Li2La2Ti3O10 (I4/mmm, No. 139) (+1.5% biaxial strain in the (110) plane) was studied in DFT-PBEsol, where its hole mass (harmonic mean over directions) equals 1.549 m_e, its energy relative to the unstrained cell equals 3.467 meV/atom and its mean in-plane stress, positive in tension equals 3.544 GPa.

Within HSE06@PBE, AgAlTe2 (I-42d) (+1.5% biaxial strain in the (001) plane) is found to have a calculated smallest direct gap of 1.802 eV. As measured, unstrained AgAlTe2 (I-42d) has a band gap of 2.27 eV (300 K, room-temperature measurement quoted from Tell et al.).

SbFeO2F2 (C2/c, No. 15) was studied in DFT-HSE06, where its calculated band gap equals 2.27 eV.

Within AM05, zincblende PbTe is found to have a volume of 47.6 Å³ per atom. In experiments on PbTe (Fm-3m), the volume is 33.36 Å³/atom (120 K, diffraction).

An ultrathin sheet of NbWS4 was studied in MACE-MPA-0 (machine-learned potential) (remark: without LO-TO splitting), where its highest zone-center phonon equals 382 cm⁻¹.

Within DFT-PBEsol, half-Heusler ScPtSb (F-43m) is found to have a calculated band gap of 0.65 eV.

HfSiCSn (P3m1) was studied in rVV10, where its formation energy equals 0.39 eV per atom.

Within DFT-PBEsol, Ba2SnTiO6 (Amm2, No. 38) (+1% uniaxial strain along [001]) is found to have a longest distance from Sn to its first shell of neighbours of 2.076 Å and a mean transverse strain of -0.180 %.

PbSi5Ge6 (C2, No. 5) was studied in SevenNet-l3i5 (machine-learned potential), where its volume equals 23.3 Å³ per atom.

Rb2TaCl6 (Fm-3m, No. 225) was studied in DFT-PBE, where its density of states at the Fermi level equals 1.350 states/eV per atom, its shear modulus (Hill average) equals 5.07 GPa, its Young's modulus (Hill average) equals 13.02 GPa, its elastic constant C11 equals 15.16 GPa, its elastic constant C12 equals 7.48 GPa and its elastic constant C44 equals 6.11 GPa.

tetragonal rutile SnO2 (+1.6% biaxial strain in the (001) plane, other dimensions held) was studied in DFT (LDA), where its energy relative to the unstrained cell equals 7.202 meV/atom and its mean in-plane stress, positive in tension equals 5.889 GPa.

NaCoTiO4 (Pnma, No. 62) was studied in DFT-r2SCAN, where its largest spin moment on one atom equals 0.000 μB.

Within DFT-PBEsol, Al4HfZrC5 (R3m, No. 160) is found to have a formation energy of -0.43 eV per atom.

Nd3Mn6Al2 (I-42m) was studied in DFT-PBE, where its lattice constant a equals 9.396 Å and its lattice constant c equals 9.463 Å.

PdPt2Ni (Pmmm, No. 47) (on the lattice of CoPt2Ni) was studied in optB88-vdW, where its magnetic moment equals 0.23 μB per atom.

Within DFT-PBEsol, Hf5C2N3 (I4/mmm, No. 139) is found to have a formation energy of -1.63 eV per atom.

Ge2Ga2O5 (P-3m1) (at 1 GPa) was studied in HSE06@PBE, where its calculated band gap equals 1.43 eV.

NiCu4 (C2/m, No. 12) (-1.5% biaxial strain in the (001) plane) was studied in DFT-PBE, where its longest distance from Ni to its first shell of neighbours equals 2.546 Å and its strain normal to the (001) plane equals 1.742 %.

Within DFT-r2SCAN, Sc2PBr (Fmmm, No. 69) (at 3 GPa) is found to have a volume of 20.3 Å³ per atom.

Within PET-OMat-S (machine-learned potential), NbWMo2 (P2/m, No. 10) (-2% biaxial strain in the (001) plane) is found to have a volume of 16.1 Å³ per atom.

FeB-type YPt was studied in DFT-PBE, where its density of states within about 0.2 eV of the Fermi level equals 0.567 states/eV per atom.

ordered Sn0.25Ge0.25Si0.5O2 (Cmmm, No. 65) (+0.8% biaxial strain in the (001) plane) was studied in DFT-PBE, where its lattice constant a equals 6.268 Å, its lattice constant b equals 6.421 Å, its lattice constant c equals 5.769 Å, its density equals 5.372 g/cm³, its mean distance to the nearest neighbour equals 1.853 Å and its shortest distance from Sn to its first shell of neighbours equals 2.012 Å.

ordered Ga0.5Al0.5P (P3m1, No. 156) (-0.75% uniaxial strain along [11-20]) was studied in PET-OMat-S (machine-learned potential), where its volume equals 20.8 Å³ per atom.

Within HSE06@PBE, ordered NaBr0.75Cl0.25 (Pm-3m, No. 221) (-1% biaxial strain in the (001) plane) is found to have a calculated smallest direct gap of 5.617 eV.